First-principles data

compound & space group & case & experiment & theory & remark & result \\
\hline
GeO3Ti & P4mm & - & - & HSEsol & - & calculated direct gap Eg,dir 3.969 eV \\
Ba2FeO6Ta & P4/mmm & -4.5% uniaxial strain along [110] & - & DFT (r2SCAN) & not the ground state & average transverse strain 1.500 % \\
GeS4SbY & I-4m2 & - & - & PET-MAD-S 1.6 (machine-learned potential) & without LO-TO splitting & ω_max(Γ) 257 cm⁻¹ \\
ordered Mg0.5Hg1.5TiSe4 & C2 & - & - & DFT-PBE & - & density ρ 5.560 g/cc; nearest-neighbor distance averaged over all atoms 2.494 Å; a 8.319 Å; b-axis lattice constant 11.69 Å; c-axis length 8.314 Å; ∠(a, c) of the conventional cell 90.03 ° \\
BiO3Ti & R3m & - & - & DFT (LDA) & - & average DOS within approximately ±0.2 eV of the Fermi level 0.466 states/eV per atom \\
Co2FeS4 & C2/m & - & - & DFT-PBE & - & average DOS within approximately ±0.2 eV of the Fermi level 0.423 states/eV per atom; largest on-site spin moment 1.656 Bohr magnetons \\
BiSbTe3 & R3m & - & BiSbTe3 (alloy, R-3m): highest zone-centre phonon = 155.5 cm⁻¹ (Raman) & PET-OMat-S+D3(BJ) (machine-learned potential) & without LO-TO splitting & ω_max(Γ) 161 cm⁻¹ \\
TiO2-II & Pbcn & -0.5% uniaxial strain along [001] & - & Buckingham (force field) & - & strain energy per atom 0.211 meV/atom; uniaxial stress (tension positive) -1.362 GPa \\
Pb2S2SnTe & Immm & -4.5% biaxial strain in the (001) plane & - & DFT-PBE & - & atomic volume 27 Å³ per atom \\
AlCo & P6_3/mmc & - & - & MS2 & doubtful & average vF 4.055 10⁵ m/s \\
ordered W0.5Mo0.5O3 & Imma & -1.5% biaxial strain in the (001) plane & - & DFT (r2SCAN) & - & avg. in-plane stress (+ = tension) -5.986 GPa \\
ordered Na0.5Li0.5S & P3m1 & - & - & PBE+D3(BJ) & doubtful: it includes the strain energy of another functional's geometry & ΔHf -1.0 eV per atom \\
Cd2PtZn & P4/mmm & -3.6% biaxial strain in the (001) plane, other dimensions held & - & DFT-PBEsol & - & nearest-neighbor distance averaged over all atoms 2.765 Å; shortest Pt–X distance (X in the first shell) 2.770 Å; distance from platinum to the furthest atom in its first coordination sphere 2.834 Å \\
Mo2TaW3 & Cm & -3% uniaxial strain along [010], other dimensions held & - & CHGNet 0.3.0 (machine-learned potential) & - & strain energy per atom 16.53 meV/atom; uniaxial stress (tension positive) -11.35 GPa \\
MnTe & P6_3/mmc & at 3 GPa & MnTe (P63/mmc) at ambient pressure: volume = 25.25 Å³/atom (diffraction) & DFT-PBEsol & - & atomic volume 20 Å³ per atom \\
NbO6Ta2 & P-3m1 & +2.4% biaxial strain in the (0001) plane & - & DFT-PBE & - & atomic volume 11 Å³ per atom \\
ordered Sc0.5Ga0.5N & P-4m2 & - & - & DFT-PBEsol & without LO-TO splitting & ω_max(Γ) 640 cm⁻¹ \\
ordered Hf0.5Ti0.5O2 & C2/m & +0.8% biaxial strain in the (001) plane & - & DFT-PBEsol & - & strain energy per atom 1.329 meV/atom; avg. in-plane stress (+ = tension) 2.338 GPa \\
MgO3Ti & P4mm & - & MgO3Ti (R-3): formation enthalpy = -1573.6 kJ/mol, or -3.2619 eV/atom & DFT-PBE & - & ΔHf -2.7 eV per atom \\
ilmenite-type MgO3Si & - & -3% biaxial strain in the (0001) plane, other dimensions held & - & DFT-PBE & - & electron band mass 0.41 m_0 \\
wurtzite InP & - & - & InP (F-43m): shear modulus = 33 GPa, Young's modulus = 86 GPa & vdW-DF-C09 & - & polycrystalline shear modulus in the Voigt-Reuss-Hill approximation 29.57 GPa; aggregate Young's modulus Y (VRH) 76.91 GPa; elastic stiffness c11 107.2 GPa; elastic stiffness c12 48.07 GPa; elastic stiffness c13 35.65 GPa \\
BiSbTe4Tl2 & C2/m & +1.5% uniaxial strain along [100] & - & PET-OMat-S (machine-learned potential) & - & atomic volume 36 Å³ per atom \\
BaTiO3 & Amm2 & -1.5% biaxial strain in the (010) plane & unstrained BaTiO3 (Amm2): volume = 12.87 Å³/atom (diffraction) & rigid-ion Morse (force field) & doubtful & atomic volume 13 Å³ per atom \\
C2Mo3N2Nb & Pm & -0.8% biaxial strain in the (010) plane & - & DFT (r2SCAN) & - & distance from niobium to the furthest atom in its first coordination sphere 2.228 Å; εzz (z normal to the (010) plane) 0.541 % \\
ordered GaP0.25As0.5Sb0.25 & Amm2 & +2% uniaxial strain along [010] & - & DFT-PBE & - & a 4.105 Å; b-axis lattice constant 8.393 Å; c-axis length 11.52 Å; density ρ 4.865 g/cc; nearest-neighbor distance averaged over all atoms 2.477 Å; shortest Sb–X distance (X in the first shell) 2.593 Å \\
Ag2ClBr & Imma & +3.6% biaxial strain in the (001) plane & - & HSE06@PBE & - & calculated Eg 1.9 eV \\
B4 MgO & - & at 3 GPa & MgO (Fm-3m) at ambient pressure: volume = 9.34 Å³/atom (diffraction) & PET-OMAD-S (machine-learned potential) & - & atomic volume 11 Å³ per atom \\
HfWO5 & Cm & -0.5% biaxial strain in the (100) plane & - & DFT-PBEsol & - & strain energy per atom 0.737 meV/atom; avg. in-plane stress (+ = tension) -1.446 GPa \\
ordered In0.75Ga0.25P & P-4m2 & -0.8% biaxial strain in the (001) plane & - & DFT-PBE & - & lowest Γ-point phonon frequency excluding acoustic modes (imaginary reported as negative) 58.14 cm⁻¹ \\
AlAs2B & P-62m & - & - & rev-vdW-DF2 & doubtful & atomic volume 20 Å³ per atom \\
HfZrCu & I4mm & - & - & DFT-PBEsol & - & calculated Eg 0.0 eV \\
HfPb3S9Zr2 & P3m1 & - & - & DFT-PBEsol & - & ΔHf -1.0 eV per atom \\